First-principles data

Task: estimate the r²SCANh result for SrCaTa2Nb2O12 (P21).
Answer: volume 12.7 Å³ per atom

Q: What does r²SCAN give for BaLa2O4 (No. 227) (remark: without LO-TO splitting)?
A: The top optical phonon is 488 cm⁻¹.

Q: What does AMSET (on r²SCAN's bands) give for Ca3WO6 (P21/c) (wavelength: 193, thickness: 2000, diameter: 50, bias: 3, gap: HSE06, bands: semilocal)?
A: The mobility of electrons in the photodiode is 11.7 cm²/(V s) and the mobility of holes in the photodiode is 1.4 cm²/(V s).

Task: estimate the r²SCAN+U result for Ni3MnSc4O12 (No. 2).
Answer: volume 9.7 Å³ per atom

Task: estimate the r²SCAN result for CsAlO2 (C2/c).
Answer: net moment 0.00 μB per atom

Task: estimate the r²SCAN result for CdZn3Mn4S8 (No. 81).
Answer: bulk modulus 66 GPa

Q: What does r²SCAN give for Ge4Se3S (No. 160)?
A: The theoretical band gap is 0.42 eV.
Experimentally, GeS0.25Se0.75 (alloy, Pnma) has a band gap of 1.27 eV (nanostructure, diffuse reflectance).

Q: What does r²SCAN+U give for Fe9O10 (No. 2)?
A: The net moment is 0.32 μB per atom.

Task: estimate the r²SCAN+U+rVV10 result for CuMg4O5 (C2/m).
Answer: volume 9.3 Å³ per atom

Task: estimate the ensemble Monte Carlo (on r²SCAN's valleys corrected by HSE06) result for ZnSiSe3 (No. 8) (bands: hse06, direction: fastest, kelvin: 300, field: 100, length: 50) (remark: with couplings borrowed from higher states).
Answer: drift velocity of electrons at 100 kV/cm 1.39 10⁷ cm/s, mean energy of electrons at 100 kV/cm 0.107 eV, mean velocity of electrons over their first 50 nm at 100 kV/cm 1.36 10⁷ cm/s and electron mobility along the field by Monte Carlo 240 cm²/(V s)

Task: estimate the r²SCAN result for CaPr2YZn2 (No. 99).
Answer: highest vibration at Γ, without the longitudinal shift 157 cm⁻¹, lowest optical vibration 48 cm⁻¹ and frequency of Ca in step with its own copies 118 cm⁻¹

Task: estimate the r²SCAN result for the (10-10) Ti2TlC MAX phase surface.
Answer: work function 3.99 eV

Q: What does r²SCAN give for NaLiZnS2 (P3m1)?
A: The theoretical band gap is 2.47 eV.
Experimentally, NaLiZnS2 (alloy, P-3m1) has a band gap of 3.41 eV (UV-Vis transmission).

Task: estimate the r²SCAN result for Zr7Al6C11 (No. 166).
Answer: volume 12.3 Å³ per atom

Q: What does r²SCANh give for ZnTiMoO6 (No. 60)?
A: The static permittivity is 34.1.

Q: What does r²SCAN give for MgAlSiBAs4 (I-4)?
A: The energy of formation is -0.30 eV per atom.

Q: What does an optimally tuned hybrid (PBE-based, with a spin-orbit correction) give for Te2SO7 (No. 31)?
A: The theoretical excess of the least direct gap over the band gap, by the optimally tuned hybrid is 0.06 eV.

Task: estimate the Eliashberg theory (on r²SCAN's linear response, with PBEsol's spin-orbit correction) result for Si2Te3 (R-3m) (spin-orbit: if heavy).
Answer: superconducting temperature by isotropic Eliashberg theory 4.5 K, superconducting temperature by anisotropic Eliashberg theory in r2SCAN, with any correction for spin-orbit coupling 4.7 K, electron-phonon coupling λ 0.85, logarithmic mean energy of the phonons that couple in r2SCAN, with any correction for spin-orbit coupling 9.7 meV, Sommerfeld coefficient γ in r2SCAN, with any correction for spin-orbit coupling 10.46 mJ/(mol K²) and London penetration depth without defects in r2SCAN, with any correction for spin-orbit coupling 69 nm

Task: estimate the PBE0 result for KLa3Lu2Ti2O12 (Pn-3).
Answer: net moment 0.00 μB per atom

Task: estimate the HSE06 result for AsP7 (Pm).
Answer: theoretical band gap 0.79 eV

Task: estimate the r²SCAN result for Ba2Pd (P63/mmc).
Answer: net moment 0.00 μB per atom

Task: estimate the a learned potential, at 300 K with vibrations, on a structure that the potential relaxed and DFT didn't result for YGaO3 (No. 185).
Answer: volume at 300 K with vibrations by a learned potential 12.29 Å³ per atom

Q: What does HSE06 give for InGaTeSe (R3m)?
A: The theoretical least direct gap is 1.21 eV and the theoretical band gap with spin-orbit coupling is 1.14 eV.

Q: What does r²SCAN+rVV10 give for the (132) ZrNiAl2 surface (No. 63) (treated as non-magnetic)?
A: The surface energy is 2.22 J/m².

Q: What does HSE06 give for CuMg30AlO32 (P4/mmm)?
A: The theoretical band gap is 3.57 eV.

Q: What does r²SCAN+U give for LiFe2AlRh2O8 (P43212)?
A: The largest atomic moment is 3.75 μB, the magnetisation is 0.00 T and the lead of parallel spins over the best other order is -18 meV per magnetic atom.

Q: What does phonons at Γ and the response to a field (r²SCAN) give for Ag2ZnTiTe4 (No. 121) (temperature: 600, bands: hse06, carriers: holes, doping: 19)?
A: The static permittivity, as AMSET was given it is 14.8 and the polar phonon's effective energy is 17 meV.

Task: estimate the r²SCAN result for Cs4Al3Ti4BO16 (No. 121).
Answer: shear modulus 37 GPa and Young's modulus 99 GPa

Q: What does HSE06 give for PbGd2S4 (No. 122)?
A: The volume is 22.3 Å³ per atom.

Task: estimate the r²SCAN+U result for tetragonal tungsten(VI) oxide (No. 130).
Answer: net moment 0.00 μB per atom

Task: estimate the r²SCANh result for OF2 (Aea2).
Answer: energy of formation 0.04 eV per atom

Q: What does r²SCAN give for Ba4CaTiNb2O12 (No. 166)?
A: The shear modulus is 83 GPa and the Young's modulus is 208 GPa.